DFT results

Within PET-OMat-S (machine-learned potential), CrSi2 (chromium disilicide) in No. 70 (remark: without LO-TO splitting) is found to have an ω_max(Γ) of 490 cm^-1. As measured, CrSi2 (P6222) has a highest zone-centre phonon of 456 cm⁻¹ (the highest Raman-active mode, at 295 K, by Raman spectroscopy, on a single crystal). a (11-20)-oriented BaSr2Mg2In2 surface in No. 166 (10.4 Å film) was studied in DFT (r2SCAN), where its workfunction equals 3.07 eV. HfAu4 in No. 69 was studied in hybrid DFT (HSE06), where its theoretical band-gap energy equals 0.00 eV. TiCoSi in No. 189 was studied in SCAN (remark: doubtful: the average over energy may be far from the value at the Fermi level itself, and can even change the other way), where its DOS near EF (about ±0.4 eV) equals 0.621 states/eV per atom.